[SCAN] Li₂SbAsO₆ in R-3, R-3 chemical order, 100% hetero-pairs: atomic volume = 10.4 Å^3/atom
[DFT (PBEsol)] Fe₁₃Mn₃ in P4/mmm, biaxial ε∥ = +1.5%, (001) plane: atomic volume = 10.9 Å^3/atom
[WC] hcp Co: atomic volume = 10.4 Å^3/atom [measured: volume 11.07 Å³/atom (diffraction)]
[CHGNet 0.3.0+D3(BJ) (machine-learned potential)] ZrI₄ in P-43m, biaxial ε∥ = +1%, (001) plane: atomic volume = 45.4 Å^3/atom
[r2SCAN+rVV10] rock-salt ZrN in Fm-3m: atomic volume = 12.0 Å^3/atom [measured: volume 11.99 Å³/atom (diffraction)]
[SevenNet-l3i5 (machine-learned potential)] Ni2BiBr in P-6m2, at 10 GPa: atomic volume = 17.0 Å^3/atom
[DFT (PBEsol)] NaAsNF in R3m: atomic volume = 12.8 Å^3/atom
[optB88-vdW] ordered Zr₀.₅Ti₀.₅Si in Pmmm, at 16 GPa: atomic volume = 14.9 Å^3/atom
[PET-OMat-S (machine-learned potential)] VSi in F-43m: atomic volume = 21.3 Å^3/atom
[GFN1-xTB (tight binding)] Ge₅Si in P3m1, biaxial ε∥ = -2%, (0001) plane: atomic volume = 23.3 Å^3/atom
[CHGNet 0.3.0 (machine-learned potential)] ordered HgS₀.₆Se₀.₂Te₀.₂ in R3m, biaxial ε∥ = -3%, (0001) plane: atomic volume = 28.6 Å^3/atom
[DFT (PBEsol)] CdGeAs₄P₂ in P-6m2: atomic volume = 18.7 Å^3/atom